AM05+SOC run on Cu3Au-type PtCu3 finished: formation energy per atom = -0.1 eV/atom; vs experiment: formation enthalpy -43.2 kJ/mol
PBEsol run on orthorhombic NbRuPdCu (#47), on the lattice of NbRuNiCu finished: electronic density of states near the Fermi level (within about 0.2 eV) = 0.265 states/eV per atom, ⟨vF⟩ = 4.657 10⁵ m/s
Stillinger-Weber (force field) run on tetragonal CdHg2Zn2Se5 (#119), -1% biaxial strain in the (001) plane finished: lowest q = 0 optical phonon frequency ν_opt (minus sign if imaginary) = 40.29 cm⁻¹
PET-OMat-S+D3(BJ) (machine-learned potential) run on LiAlC (F-43m) (remark: without LO-TO splitting) finished: highest optical phonon frequency at Γ = 602 cm⁻¹
vdW-DF3-opt1 run on trigonal HfTi3C2As2 (#156) finished: electronic density of states near the Fermi level (within about 0.2 eV) = 0.676 states/eV per atom
WC run on tetragonal MgV2Rh3 (#123) finished: electronic density of states near the Fermi level (within about 0.2 eV) = 1.163 states/eV per atom, highest spin moment of any atom = 0.000 Bohr magnetons
PBEsol run on rhombohedral LuNaSSe (#166) finished: average electron effective mass = 0.69 m_0
HSE06 run on orthorhombic HfTiS4 (#31) finished: average electron effective mass = 0.67 m_0
r2SCAN run on cubic TiPtZnIn (#216), on the lattice of TiNiZnIn finished: lowest q = 0 optical phonon frequency ν_opt (minus sign if imaginary) = 128.0 cm⁻¹
HSE03 run on zinc-blende BP finished: calculated band gap = 1.8 eV; vs experiment: band gap 2.0 eV (adamantine, 300 K)
PBEsol run on rhombohedral CaZn3SeTe3 (#160), +1.6% biaxial strain in the (0001) plane (remark: without LO-TO splitting) finished: highest optical phonon frequency at Γ = 224 cm⁻¹
PBEsol run on orthorhombic Ga2Al2As3Sb (#35), +1% uniaxial strain along [010] finished: calculated smallest direct gap = 0.358 eV
PET-OMat-S (machine-learned potential) run on monoclinic Be2Ge2P3Sb (#5) (remark: without LO-TO splitting) finished: highest optical phonon frequency at Γ = 571 cm⁻¹
rSCAN run on CsCl-type CoAl finished: electronic density of states near the Fermi level (within about 0.2 eV) = 0.407 states/eV per atom, ⟨vF⟩ = 3.105 10⁵ m/s
r2SCAN+SOC run on Ti6InSn (P-6m2) finished: formation energy per atom = -0.3 eV/atom
LDA run on In2Al3P5 (I-4m2), at 2 GPa finished: mean atomic volume = 21 Å3/atom
SevenNet-0 (machine-learned potential) run on tetragonal Ti3Ir2Pd (#123) finished: elastic stiffness constant C44 = 43.30 GPa, ν (Hill average) = 0.402, speed of sound (longitudinal, polycrystalline) = 4.555 km/s, transverse acoustic velocity vT in polycrystalline form = 1.847 km/s, θD from the mean sound velocity = 249.7 K
PBEsol run on rhombohedral Fe2Se3 (#167) finished: formation energy per atom = -0.3 eV/atom
AM05 run on hexagonal NbPdS2 (#187) finished: mean atomic volume = 17 Å3/atom
LDA run on rhombohedral TaS2 (#166), +2.25% shear strain between [11-20] and [1-100] finished: electronic density of states near the Fermi level (within about 0.2 eV) = 0.527 states/eV per atom, ⟨vF⟩ = 5.082 10⁵ m/s
HSE06 run on monoclinic BaSrCdTeO6 (#8) finished: formation energy per atom = -2.0 eV/atom
r2SCAN+rVV10 run on CuGa3Sb2Te2 (P-4m2) finished: mean atomic volume = 28 Å3/atom
r2SCAN run on orthorhombic AgRhSnS4 (#74) finished: mean atomic volume = 20 Å3/atom
HSE06 run on B8 MgTe, +1.5% biaxial strain in the (11-20) plane finished: calculated smallest direct gap = 2.653 eV; vs experiment: unstrained MgTe (F-43m): band gap 3.5 eV (quoted in the Experimental column of Table 1)